Experiment gives bulk InGaS3 (P61) a band gap of 2.73 eV (imaging spectroscopic ellipsometry). HSE06@PBE gives InGaS3(001) (C2/m) (7.0-Å-thick slab) (remark: doubtful: a label or description may not fit the structure that was computed) a calculated Eg of 2.57 eV.

DFT (PBEsol) gives the (100) surface of VMnSi4 (C2/m) (11.3 Å film) (remark: doubtful) a calculated Eg of 0.00 eV.

Experimentally, bulk GaP (F-43m) has a band gap of 2.24 eV (300 K). MS2 gives zinc-blende gallium phosphide(110) (9.6-Å-thick slab) a calculated Eg of 1.16 eV.

vdW-DF-C09 predicts that HfTiC(11-20) (R3m) (4.7-Å-thick slab) has a calculated Eg of 0.00 eV.

Experimentally, bulk Cu0.75Ni0.25 (alloy, Fm-3m) has a band gap of 0 eV (metallic, no gap). DFT (PBEsol) predicts that the (110) surface of NiCu3 (Pmmm) (6.2 Å film) has a calculated Eg of 0.00 eV.

DFT (PBE) gives a (100)-oriented slab of Ti2WSi6 (film thickness ca. 8 Å, Miller indices {001} in the underlying tetragonal lattice, Al substitution at the outermost Si positions) a calculated Eg of 0.00 eV.

DFT (PBE) gives In2AlAs3(010) (Cc) (12.8-Å-thick slab) a calculated Eg of 0.85 eV.

BLYP+D3 predicts that Cs3Sn2PbI9 (P-3m1) has a calculated Eg of 0.80 eV.

In the lab, In0.75Ga0.25P (P63mc) shows a band gap of 1.6 eV (nanostructure, 10 K, photoluminescence assigned to band-to-band emission). DFT-LDA predicts that In3GaP4 (P-43m) has a calculated Eg of 0.65 eV.

r²SCAN+D4 gives In2GaSb2As(010) (Cm) (9.0-Å-thick slab) a calculated Eg of 1.09 eV.

When bulk NaCl (Fm-3m) is measured, the band gap is 8.5 eV. PBE+D3(BJ) predicts that the (110) surface of rock-salt NaCl (Fm-3m) (12.1 Å film) has a calculated Eg of 4.30 eV.

HSE06@PBE gives RbNa3F4 (Pm-3m) a calculated Eg of 6.82 eV.

vdW-DF-cx predicts that Ga3AsP2 (Cmc21) has a calculated Eg of 1.03 eV.

HSE06@PBE predicts that Li4Cl3Br (C2/m) has a calculated Eg of 6.79 eV.

When BaSrTi2O6 (alloy, Pm-3m) is measured, the band gap is 3.46 eV (film, optical absorption edge). HSE06 hybrid DFT gives BaSrTi2O6 (I4mm) a calculated Eg of 3.24 eV.

vdW-DF-cx predicts that HfTiSi2(010) (Pmc21) (15.3-Å-thick slab) has a calculated Eg of 0.00 eV.